rev-vdW-DF2 gives trigonal PtTe2 (space group P-3m1, #164) a formation energy from the elements of -0.38 eV per atom. In the lab, it shows a formation enthalpy of -14 kcal/mol (298 K).
r2SCAN predicts that tetragonal NaLaTi2O6 (space group P4/mmm, #123) has an atomic volume of 11.7 Å³/atom.
M06-SX gives monoclinic CuP2VS6 (space group P2/c, #13) (remark: not the ground state) a net magnetization of 0.20 μB/atom.
HSE06+D3 predicts that trigonal SnPt2S3Se3 (space group P3m1, #156) has a computed minimum vertical band gap of 1.634 eV and a harmonic mean of the directional hole effective masses of 1.142 m_0.
PBEsol+U predicts that AuCu3-type YTl3 (space group Pm-3m, #221) has a computed band gap of 0.00 eV. Experiment gives it a band gap of 0 eV (L1_2, a metal, no gap).
SevenNet-l3i5 (machine-learned potential) gives orthorhombic BaAl2B2O7 (space group Cmcm, #63) a formation energy from the elements of -2.84 eV per atom.
PBEsol gives monoclinic MnBPb (space group P21/m, #11) a formation energy from the elements of 0.31 eV per atom.
HSE06 gives rhombohedral CsIrF6 (space group R-3m, #166) a computed band gap of 1.87 eV.
PET-OMAD-S+D3(BJ) (machine-learned potential) gives tetragonal In5P2AsSb2 (space group I-4m2, #119) a formation energy from the elements of -0.05 eV per atom.
PBEsol+DMFT predicts that hexagonal CrS (space group P63/mmc, #194) (biaxial ε∥ = +2.4%, (0001) plane) has a largest long-lived d-shell local moment in the paramagnetic state of 3.045 Bohr magnetons and an instantaneous d-shell moment (maximum over sites) of 3.364 Bohr magnetons.
PBEsol predicts that B8 BeTe has an atomic volume of 18.7 Å³/atom.
HSE06 predicts that ScAl3N4 (space group P-43m) has an atomic volume of 11.4 Å³/atom.
SevenNet-0 (machine-learned potential) gives triclinic Ag2CdZn3Ga2S8 (space group P1, #1) (+1.5% [010] uniaxial strain) an atomic volume of 22.0 Å³/atom.
MACE-MPA-0 (machine-learned potential) predicts that rhombohedral RbYbO2 (space group R-3m, #166) has a formation energy from the elements of -2.05 eV per atom.
PBEsol gives orthorhombic Ba3HfTi2O9 (space group Amm2, #38) (remark: doubtful) a harmonic mean of the directional hole effective masses of 1.386 m_0.
r2SCAN gives orthorhombic LaFe (space group Cmcm, #63) a N(E) within ~0.2 eV of EF of 0.963 states/eV per atom, an average Fermi velocity of 3.387 10⁵ m/s, a spin polarization near EF of -24.71 % and a maximum atom-resolved spin moment of 2.553 Bohr magnetons.
SCAN predicts that PbAg2GeO4 (space group I222) (at 12 GPa) has an electron effective mass of 0.70 m_0.
PBEsol predicts that monoclinic PbCdSn4S6 (space group P2/m, #10) has an atomic volume of 23.4 Å³/atom.
LDA predicts that Mg3MnO4 (space group Pmmm) (-1.6% biaxial strain in the (010) plane) has a maximum atom-resolved spin moment of 4.058 Bohr magnetons, a magneto-crystalline anisotropy energy per atom (positive values indicate an easy axis) of -0.001 meV per atom, a MAE density (easy axis if positive) of -0.012 MJ/m³, a local orbital moment on the most magnetic species of 0.002 Bohr magnetons, an elastic strain energy of 5.096 meV per atom and a mean in-plane stress σ∥ (positive = tensile) of -5.707 GPa.
r2SCAN predicts that trigonal LaIrCoO6 (space group P312, #149) (at a pressure of 8 GPa) has a net magnetization of 0.33 μB/atom.
r2SCAN predicts that NbMoN2 (space group Pmma) has a N(E) within ~0.2 eV of EF of 0.441 states/eV per atom.
PET-MAD-S 1.6+D3(BJ) (machine-learned potential) gives tetragonal CuIn3P2Te2 (space group P-4m2, #115) (remark: without LO-TO splitting) a top zone-centre optical mode of 310 1/cm.
PBEsol gives hexagonal CrSi2 (+1% uniaxial deformation along [0001], cell otherwise fixed) (remark: without LO-TO splitting) a top zone-centre optical mode of 474 1/cm. Measurements on CrSi2 (P6222) find a highest zone-centre phonon of 456 cm⁻¹ (the highest Raman-active mode, at 295 K, by Raman spectroscopy, on a single crystal).
HSE06 gives Ba4CoNi3Ga8 (space group Cm) a computed band gap of 0.00 eV.